Computed values

DFT (PBEsol) predicts that Mg2CuGaSe4 in Fmm2 has a volume of 23.7 Å³/atom.
HSE06 hybrid DFT predicts that Ga4AlBN6 in P3m1 has a volume of 10.3 Å³/atom.
MACE-MPA-0 (machine-learned potential) predicts that Pt2RhCo4Ni in P4/mmm has a volume of 12.8 Å³/atom.
rev-vdW-DF2 gives HgGaCl4 in P-1 (-1.2% uniaxial strain parallel to [100]) a volume of 26.8 Å³/atom.
OFR2 predicts that CaMg5GaSn in C2/c has a volume of 23.7 Å³/atom.
Experiment gives C4H5N3O5 (P-1) a volume of 9.84 Å³/atom (170 K, diffraction). rVV10 gives C4H5N3O5 in P-1 a volume of 9.5 Å³/atom.
MACE-MPA-0 (machine-learned potential) gives stannite Cu2HgSiTe4 (under 4 GPa pressure) a volume of 27.1 Å³/atom.
SOGGA predicts that Hg4Cd3Se2Te5 in R3m has a volume of 32.3 Å³/atom.
PET-OMat-S (machine-learned potential) gives ordered Hf0.25Zr0.75P in P-6m2 (P-6m2 ordering, 20% unlike pairs) a volume of 18.5 Å³/atom.
HSE06 hybrid DFT predicts that LaAu3O4 in Pm-3n has a volume of 14.6 Å³/atom.
PET-OMat-S (machine-learned potential) predicts that K2TiN2 in P-3m1 has a volume of 19.0 Å³/atom.
r2SCAN meta-GGA gives Ir7Ge3Si in P-6m2 a volume of 15.3 Å³/atom.